We ran PET-OMat-S+D3(BJ) (machine-learned potential) on PbHgSe2 [P3m1] (remark: without LO-TO splitting) and found that its maximum zone-center phonon frequency (no LO-TO splitting) is 168 cm-1.

When BiTeCl [P63mc] ((0001) in-plane biaxial strain of +2%) is calculated with PET-MAD-S 1.6+D3(BJ) (machine-learned potential) (remark: without LO-TO splitting), the maximum zone-center phonon frequency (no LO-TO splitting) is 187 cm-1.

We ran PET-OMat-S+D3(BJ) (machine-learned potential) on HfSSe [C2/m] (remark: without LO-TO splitting) and found that its maximum zone-center phonon frequency (no LO-TO splitting) is 310 cm-1.

When a sheet of HfSe2 (+2.4% uniaxial strain in its plane, at right angles to a shortest lattice vector) is calculated with DFT-LDA (remark: without LO-TO splitting), the maximum zone-center phonon frequency (no LO-TO splitting) is 223 cm-1.

When TiN [Fm-3m] (on the lattice of ScN) is calculated with LAK (remark: without LO-TO splitting), the maximum zone-center phonon frequency (no LO-TO splitting) is 360 cm-1.

We ran DFT-LDA on HgMg2S2Se [P3m1] (remark: doubtful; without LO-TO splitting) and found that its maximum zone-center phonon frequency (no LO-TO splitting) is 364 cm-1.

We ran PET-OMat-S (machine-learned potential) on LiRuIn2 [Fm-3m] (remark: without LO-TO splitting) and found that its maximum zone-center phonon frequency (no LO-TO splitting) is 323 cm-1.

When Sc3In2N5 [I4/mmm] (+1.5% biaxial strain in the (001) plane) is calculated with r2SCAN+D3(BJ) (remark: without LO-TO splitting), the maximum zone-center phonon frequency (no LO-TO splitting) is 661 cm-1.

We ran r²SCAN on Heusler TiFe2Sn (-2.4% (001) biaxial strain, out-of-plane dimension fixed) (remark: without LO-TO splitting) and found that its maximum zone-center phonon frequency (no LO-TO splitting) is 306 cm-1.

When Pb3Sn3WO12 [R3] is calculated with GGA-PBEsol (remark: without LO-TO splitting), the maximum zone-center phonon frequency (no LO-TO splitting) is 823 cm-1.

We ran PBEsol+D3(BJ) on trigonal Te ((0001) in-plane biaxial strain of +1.6%) (remark: without LO-TO splitting) and found that its maximum zone-center phonon frequency (no LO-TO splitting) is 129 cm-1. When unstrained Te (hexagonal (trigonal) tellurium, P3121) is measured, the highest zone-centre phonon is 141.1 cm⁻¹ (Raman).

We ran GGA-PBEsol on AlGaAs2 [P3m1] (on the lattice of AlGaP2) (remark: without LO-TO splitting) and found that its maximum zone-center phonon frequency (no LO-TO splitting) is 409 cm-1.